First-principles data

Within r2SCAN, LaPtPb (P-62m) is found to have a density of 11.95 g/cm³, a formation energy with respect to competing phases of -46 meV atom⁻¹ and an electronic DOS g(EF) of 0.39 per eV per atom. PdBrF (P3m1) was studied in evGW0, where its calculated electronic band gap equals 2.39 eV. NaGaO2 (R-3m) was studied in r2SCAN, of the electrons alone, at long wavelengths, where its index of refraction equals 1.818 and its refractive index anisotropy (Δn) equals 0.175. Within r2SCAN+rVV10, Rb3AsO4 (Pnma) is found to have an atomic volume of 19.9 Å3/atom. Within HSE06, Ra2MgF6 (Fm-3m) is found to have an ε_inf of 2.35, a frequency of the softest optical mode at the Brillouin-zone center of -49 cm⁻¹ and a frequency of the highest optical mode at the Γ point (LO–TO splitting included) of 535 cm⁻¹. Within r2SCAN, CsLaCdTe3 (Cmcm) is found to have an atomic volume of 41.0 Å3/atom. In the lab, CsLaCdTe3 (Cmcm) shows a volume of 39.28 Å³/atom (293 K, diffraction). Within r2SCAN, NaAcS2 (R-3m) is found to have a static dielectric constant κ of 13.3. NaBiTi2O6 (P4mm) was studied in r2SCAN, where its atomic volume equals 11.7 Å3/atom. Within linear response in PBEsol, TiP-type HfP (P63/mmc) is found to have an electron-phonon coupling parameter λel-ph of 0.21. Within Boltzmann equation in PET-MAD, on a structure that the potential relaxed and DFT didn't, orthorhombic CaCl2 (Pnnm) (temperature: 300) is found to have a mean LTC at 300 K (phonon Boltzmann equation, machine-learned force field) of 2.06 W/m-K, a lattice thermal conductivity along the most conductive direction at 300 K from the Boltzmann transport equation with a machine-learned potential of 2.21 W/m-K, a κL along the lowest-κ direction at 300 K (MLIP, BTE) of 1.82 W/m-K, a κph anisotropy ratio (max/min, 300 K, MLFF + BTE) of 1.21, an isotropic average of κl at 300 K in the absence of isotopic disorder (MLFF-based Boltzmann transport calculation) of 2.09 W/m-K and a mean relative phonon linewidth at 300 K (BTE, machine-learning potential) of 4.2 %. As measured, it has a thermal conductivity of 0.04 W/(cm K). Be2PdS3 (P-4m2) was studied in HSE06, where its atomic volume equals 15.8 Å3/atom. Within HSE06, BaLa2MgO5 (Immm) is found to have an atomic volume of 15.5 Å3/atom.